Task: estimate the GGA-PBEsol result for BaPbZr2O6 (I4mm).
Answer: hole effective mass (harmonic mean over directions) 1.051 mₑ

Task: estimate the MACE-MPA-0 (machine-learned potential) result for YScGa2O6 (P21/c) (remark: without LO-TO splitting).
Answer: ω$_{max}$(Γ) 666 cm^-1

Task: estimate the GGA-PBEsol result for ordered AlP$_{0.25}$As$_{0.75}$ (#6).
Answer: lowest optical-branch frequency at the BZ center (negative for an imaginary mode) 68.91 cm^-1

Q: What does SevenNet-0 (machine-learned potential) give for Ba3ZrSn2O9 (P4/mmm)?
A: The volume is 15 A^3/atom.

Task: estimate the HSE03 result for Pt$_{3}$ZrSe$_{5}$Te$_{3}$ (#156).
Answer: calculated E$_{gap}$ 0.0 eV

Measurements on Si3N4 (P63/m) find a volume of 10.40 Å³/atom (295 K, diffraction).
Task: estimate the r²SCAN result for β-trisilicon tetranitride.
Answer: volume 10 A^3/atom

Task: estimate the EAM (force field) result for Fe2Co2PtNi (P4mm).
Answer: bulk modulus B 204 GPa

Task: estimate the vdW-DF-cx result for TiMoN2 (Pmm2).
Answer: density of states N(E) averaged over approximately E$_{F}$ ± 0.2 eV 0.077 states/eV per atom

Q: What does GW (G0W0 from PBEsol) give for beta-lithium alanate (+2% uniaxial strain parallel to [001])?
A: The calculated lowest direct band-gap energy E$_{dir}$ is 5.550 eV.

Task: estimate the GGA-PBE result for Mg2ZnO3 (P-3m1).
Answer: formation energy per atom -2.3 eV atom⁻¹

Task: estimate the SevenNet-l3i5 (machine-learned potential) result for Ni$_{3}$Co$_{3}$FeMn (#99) (+1.5% isotropic strain within the (001) plane).
Answer: volume 11 A^3/atom

Task: estimate the PBE+rVV10L result for Li4CaCdSn2 (R-3m).
Answer: density of states N(E) averaged over approximately E$_{F}$ ± 0.2 eV 0.266 states/eV per atom

Q: What does LDA give for Al$_{4}$Te$_{2}$SeS (#6)?
A: The hole effective mass (harmonic mean over directions) is 0.537 mₑ.

Q: What does MACE-MPA-0 (machine-learned potential) give for Bi2CrFeO6 (R3) (remark: not the ground state)?
A: The volume is 13 A^3/atom.

Q: What does r²SCAN give for AlScYN$_{3}$ (#44) (uniaxial [001] strain of +3.6%, laterally clamped)?
A: The calculated E$_{gap}$ is 0.9 eV.

Task: estimate the LAK result for IrMgSr$_{2}$O$_{6}$ (#225) (+2% isotropic strain within the (111) plane).
Answer: calculated E$_{gap}$ 0.0 eV

Q: What does LDA give for ordered Sc$_{0.5}$Ga$_{0.5}$N (#8)?
A: The calculated E$_{gap}$ is 2.1 eV.

Q: What does r²SCAN give for SnZn$_{2}$GeO$_{6}$ (#12) (+1% uniaxial strain parallel to [001])?
A: The calculated lowest direct band-gap energy E$_{dir}$ is 2.141 eV.

Task: estimate the GGA-PBEsol result for MnMo (#65).
Answer: net magnetization 0.7 μ_B/atom

Task: estimate the GGA-PBE result for In$_{2}$Au$_{4}$Rb (#140) (+1.6% uniaxial strain parallel to [001]).
Answer: σ$_{uniaxial}$ (tensile > 0) 1.507 GPa

Q: What does PET-OMat-S (machine-learned potential) give for Ta2W2Mo (I4mm) (+2% biaxial strain in the (001) plane)?
A: The E$_{strained}$ − E$_{unstrained}$ is 15.74 meV/atom and the average in-plane stress (σ$_{xx}$ + σ$_{yy}$)/2 (tensile > 0) is 7.397 GPa.

Task: estimate the PET-OMat-S (machine-learned potential) result for orthorhombic chromium monoboride (+1% uniaxial strain parallel to [010]) (remark: without LO-TO splitting).
Answer: ω$_{max}$(Γ) 823 cm^-1

Q: What does GGA-PBEsol give for AgCuAu2Sn2 (Cmcm)?
A: The lowest optical-branch frequency at the BZ center (negative for an imaginary mode) is 30.87 cm^-1.

Task: estimate the MACE-MPA-0 (machine-learned potential) result for NiCeSi$_{2}$ (#63) (ε$_{biax}$ = -3% in the (001) plane, all other strains zero).
Answer: E$_{strained}$ − E$_{unstrained}$ 26.42 meV/atom and average in-plane stress (σ$_{xx}$ + σ$_{yy}$)/2 (tensile > 0) -8.829 GPa